First-principles data

Calculations on SiGe5P8 [Cc] with PBEsol yield a volume of 21.2 Å³/atom. Calculations on InAl2As3 [Imm2, orthorhombic] (biaxial ε_∥ = -1.2%, (001) plane) with HSE06 yield a volume of 24.2 Å³/atom. Calculations on TiAlO3 [R-3, rhombohedral] with PBEsol yield a volume of 9.5 Å³/atom. Calculations on NiSiP [F-43m] with SOGGA11 yield a volume of 14.5 Å³/atom. Calculations on NbAl2Mn3 [P4/mmm, tetragonal] with LDA yield a volume of 12.7 Å³/atom. Calculations on CuAgZnGeS4 [I-4] with HISS yield a volume of 20.0 Å³/atom. Calculations on fcc iridium [Fm-3m, cubic] (uniaxial strain ∥ [110]: -0.8%) with vdW-DF-cx yield a volume of 14.2 Å³/atom. Experimentally, unstrained Ir (Fm-3m) has a volume of 14.15 Å³/atom (diffraction). Calculations on ordered In0.8Ga0.2As [I-4, tetragonal] with PBEsol0+SOC yield a volume of 26.4 Å³/atom. With GFN1-xTB (tight binding), we obtain for ordered Ga0.5Al0.5P0.75Sb0.25 [Amm2, orthorhombic] a volume of 22.9 Å³/atom. Calculations on Pt2CuZn5 [I4/mmm, tetragonal] with vdW-DF-cx yield a volume of 13.5 Å³/atom. Calculations on Mo3S3Se2Te [P3m1] (-0.8% uniaxial strain along [1-100]) with LDA yield a volume of 18.9 Å³/atom. Calculations on SnSc4Te7 [P-3m1, trigonal] with vdW-DF2 yield a volume of 34.1 Å³/atom. Calculations on SnZn3Se2Te2 [Amm2, orthorhombic] with PBEsol yield a volume of 26.7 Å³/atom. With SevenNet-0 (machine-learned potential), we obtain for Tl4AsBi3 [P-43m] a volume of 40.3 Å³/atom. With r2SCAN, we obtain for CaMg5As4 [P-3m1] a volume of 22.2 Å³/atom. Calculations on In2BNAs2 [P3m1, trigonal] with LDA yield a volume of 18.4 Å³/atom. With SCAN+rVV10, we obtain for MoWO4Cl4 [Pm] a volume of 23.5 Å³/atom. Calculations on Cu2GaAl2 [P-3m1, trigonal] with r2SCAN+D3(BJ) yield a volume of 14.3 Å³/atom. Calculations on ScIr2Ga [Fm-3m, cubic] with r2SCAN yield a volume of 15.0 Å³/atom. Calculations on MoTiAl2 [P4/mmm, tetragonal] with HSE06 yield a volume of 15.3 Å³/atom. With LDA, we obtain for Nb5Mo [Cmmm, orthorhombic] a volume of 16.7 Å³/atom. With LDA, we obtain for ZrTi2Os3 [P-3m1, trigonal] a volume of 14.9 Å³/atom. With r2SCAN+D4, we obtain for ordered Hg0.5Zn0.5S0.5Se0.5 [Pmm2, orthorhombic] a volume of 24.0 Å³/atom. Calculations on Ba2SrMgZn2Se6 [C2/m] with PBEsol yield a volume of 26.7 Å³/atom. With PBEsol, we obtain for Sc4Cu3 [R-3m, rhombohedral] a volume of 18.2 Å³/atom. Calculations on Sr2Au [Fm-3m, cubic] with N12 yield a volume of 37.5 Å³/atom. Calculations on CrNi3Zn2 [P4/mmm, tetragonal] with rev-vdW-DF2 yield a volume of 11.5 Å³/atom. Calculations on LaZrPd2Sb2 [P-3m1] with MACE-MPA-0 (machine-learned potential) yield a volume of 22.7 Å³/atom. Calculations on Ca2RuZn6 [P-3m1] with HSE06 yield a volume of 18.7 Å³/atom. With PBEsol, we obtain for AgAuS [P21/m, monoclinic] a volume of 21.9 Å³/atom. With r2SCAN+rVV10, we obtain for trigonal selenium [P3121, trigonal] (uniaxial strain ∥ [1-100]: -0.75%) (remark: doubtful: it relaxed to a cell whose proportions differ from the given one's by over 8%) a volume of 26.8 Å³/atom. As measured, unstrained Se (P3221) has a volume of 27.10 Å³/atom (diffraction). Calculations on Ba4SrN2S2 [C2/m] with r2SCAN yield a volume of 29.1 Å³/atom.